Calculated properties

Crystal  Space group  Case  Theory  Remark  Result  observed
NiGa2S4  I-4  -  MACE-MPA-0 (machine-learned potential)  -  cell volume per atom 20.4 Å³/atom  -
CsRbLu2O4  P-6m2  -  GGA-PBEsol  without LO-TO splitting  highest optical phonon frequency at Γ 482 cm-1  -
Ag2ZnPbTe4  I-42m  at 1 GPa  r²SCAN  -  lowest zone-center optical phonon frequency (negative if imaginary) 29.44 cm-1  -
Al4NP3  Cm  -  SOGGA  doubtful  electron effective mass 0.40 m_0  -
Sn3GeO8  P-4m2  -  r²SCAN  -  a-axis length 3.932 Å; c 9.947 Å; density 6.011 g/cm³; average nearest-neighbor distance 1.980 Å; shortest O nearest-neighbour distance 1.850 Å; distance from O to its farthest first-shell neighbor 2.099 Å  -
orthorhombic BaSi2  Pnma  +1.5% uniaxial strain along [001], other dimensions held  GGA-PBEsol  doubtful  average high-frequency dielectric constant 13.63; long-wavelength index of refraction (isotropic average) 3.692  -
Cu2HgSiSe4  I-42m  -  PET-OMAD-S (machine-learned potential)  -  E_f -0.28 eV/atom  -
Al4In3Ga  P4/mmm  -  r²SCAN  -  calculated band gap Eg 0.00 eV  -
CdSiN2  I-42d  -0.75% (001) biaxial strain  HSE06  -  calculated band gap Eg 3.05 eV  -
Cd3STe2  Imm2  -1% (001) biaxial strain  HSE06  without LO-TO splitting  highest optical phonon frequency at Γ 261 cm-1  -
Zn2Hf2SO5  P1  -  GGA-PBEsol  doubtful  harmonic average of the effective mass of holes over crystal directions 1.327 m_0  -
CdMg2Zn2STe4  Cm  -  AM05  -  electron effective mass 0.13 m_0  -
MgAu5As  P4/mmm  -  MACE-MPA-0 (machine-learned potential)  -  isotropic shear modulus μ (Hill approximation) 16.00 GPa; isotropic Young's modulus in the Voigt–Reuss–Hill (VRH) scheme 45.33 GPa; elastic constant C11 108.8 GPa; elastic constant C12 78.51 GPa; elastic constant C13 83.56 GPa; elastic constant C33 109.7 GPa  -
Cd3ZnS3Se  P3m1  -  mBJ  -  calculated band gap Eg 2.22 eV  -
BeZn4S4Te  R3m  -  r²SCAN+D4  -  calculated band gap Eg 0.86 eV  -
Nb2Pd  Fmmm  +1% (100) biaxial strain  HSE06  -  density of electronic states g(E) within roughly 0.2 eV on either side of the Fermi level 0.555 states/eV per atom; ⟨vF⟩ 6.247 10⁵ m/s; strain energy 1.696 meV atom⁻¹; mean in-plane normal stress in the tension-positive convention 1.633 GPa  -
monoclinic wolframite-type copper tungstate  -  -  HSE06  not the ground state; doubtful  calculated band gap Eg 3.08 eV  CuWO4 (triclinic, wolframite-related, P-1): band gap 2.3 eV (300 K, optical absorption)
MgHgIn2F10  P-1  -  LDA  doubtful  harmonic average of the effective mass of holes over crystal directions 5.106 m_0  -
rock salt scandium monosulfide  -  -  r²SCAN  -  cell volume per atom 17.7 Å³/atom  volume 17.23 Å³/atom (diffraction)
Ti4GaSn  P-6m2  -  optB88-vdW  -  density of electronic states g(E) within roughly 0.2 eV on either side of the Fermi level 1.061 states/eV per atom  -
B5N2P2As  Imm2  -  GGA-PBEsol  -  electron effective mass 0.29 m_0  -
AgBiO2  P21/m  -  HSE06  -  calculated band gap Eg 2.33 eV  -
Sr2AlAsO6  Fm-3m  uniaxially strained by +1% along [111]  HSE03  -  calculated minimum direct energy gap 2.888 eV  -
CaLaCoCu  Amm2  -  AM05  -  calculated band gap Eg 0.00 eV  -